Calculated properties

crystal	symmetry	system	method	remark	highest phonon wavenumber at q = 0 (without LO–TO splitting) [1/cm]	observed
CoAl2Ge2	C2/m	-	MACE-MPA-0 (machine-learned potential)	without LO-TO splitting	308	-
TiNb₃Co₈	P3m1, #156	-	PET-OMat-S (machine-learned potential)	without LO-TO splitting	358	-
PtCoNi₁₄	Amm2, #38	-	EAM (force field)	without LO-TO splitting	314	-
CoPt₂Ni₉	P4/mmm, #123	-	EAM (force field)	without LO-TO splitting	305	-
Pt₂Al₃	P3̄m1, #164	+2.4% uniaxial strain along [0001]	DFT-PBEsol	without LO-TO splitting	337	-
InAl₄P₄As	Imm2, #44	-	DFT-PBEsol	without LO-TO splitting	451	-
Cs₂LiAlH₆	Fm3̄m, #225	-	SevenNet-l3i5 (machine-learned potential)	without LO-TO splitting	1300	-
MoNi3Si5	P3m1	-	PET-OMat-S (machine-learned potential)	without LO-TO splitting	389	-
Rh₄NiSi₂	R3̄m, #166	-	DFT-PBEsol	without LO-TO splitting	336	-
Be₂Zn₂S₃Se	P3m1, #156	-	PET-MAD-S 1.6 (machine-learned potential)	without LO-TO splitting	624	-
Ta₄FeIr₃	I4/mmm, #139	-	DFT-PBEsol	without LO-TO splitting	221	-
CoRuAgCu	Pmm2, #25	-	SevenNet-0 (machine-learned potential)	without LO-TO splitting	217	-
GdFeGe₂	Cmcm, #63	-	MACE-MPA-0 (machine-learned potential)	without LO-TO splitting	278	-
Ru8Ni	I4/mmm	-	DFT-PBEsol	without LO-TO splitting	254	-
rutile NiF2	P42/mnm	-	WC	without LO-TO splitting	496	-
NaCl-type YTe	-	-	hybrid DFT (HSE06)	without LO-TO splitting	174	-
Li6AsSb	P-6m2	-	DFT (r2SCAN)	without LO-TO splitting	463	-
Ca4Zn2As2BiSb	Cm	-	PET-OMAD-S+D3(BJ) (machine-learned potential)	without LO-TO splitting	248	-
Na2Ba2UO2S4	P-1	+4.5% biaxial strain in the (001) plane, other dimensions held	DFT (r2SCAN)	without LO-TO splitting	667	-
In₃BP₃As	P3m1, #156	-	MACE-MPA-0 (machine-learned potential)	without LO-TO splitting	583	-
BaSi2	P4332	-	DFT (LDA)	without LO-TO splitting	372	BaSi2 (orthorhombic, Pnma): highest zone-centre phonon = 486 cm⁻¹ (film, Raman microscopy)
Nb₄MoGa	P4/mcc, #124	-	MACE-MPA-0 (machine-learned potential)	without LO-TO splitting	210	-
CuBiTe2	I-42d	-	SevenNet-0 (machine-learned potential)	without LO-TO splitting	161	-
Fe₂PdAlC	P4/mmm, #123	-	DFT-PBEsol	without LO-TO splitting	711	-